First-principles data

We ran DFT (PBE) on W<sub>3</sub>VSe<sub>6</sub>Te<sub>2</sub> [P3m1] and found that its electronic density of states near the Fermi level (within about 0.4 eV) is 0.170 states/eV per atom, its DOS spin polarization near E<sub>F</sub> is -25.63 % and its maximum atom-resolved spin moment is 0.816 μ_B. When AlIn3P4 [P-43m] (+2% uniaxial strain along [110]) is calculated with HSE06@PBE, the calculated electronic band gap is 1.9 eV. When AlIn3P4 (alloy, P63mc) is measured, the band gap is 2.05 eV (nanostructure, 300 K, cathodoluminescence). We ran DFT (PBEsol) on Si<sub>6</sub>GeSn<sub>5</sub> [Cm] (+4.5% shear, axes [010] and [001]) and found that its energy difference ΔE with respect to the unstrained lattice is 3.864 meV atom⁻¹ and its shear stress σ<sub>s</sub> is 0.991 GPa. We ran PBE+D3(BJ) on HfSSe [C2/m] (+1.5% shear, axes [010] and [001]) (remark: doubtful) and found that its average electron effective mass is 0.41 mₑ.